CaCTeO5 (Pbca): calculated and measured properties

### Volume
| source | value | notes |
|---|---|---|
| r2SCAN | 12.83 Å³/atom | calculated |
| r2SCAN+rVV10 | 12.54 Å³/atom | calculated |
| expt. | 12.92 Å³/atom | diffraction |

### Density
| source | value | notes |
|---|---|---|
| r2SCAN | 4.2 g/cm³ | calculated |
| r2SCAN+rVV10 | 4.3 g/cm³ | calculated |
| expt. | 4.171 g/cm³ | mroseite, X-ray density |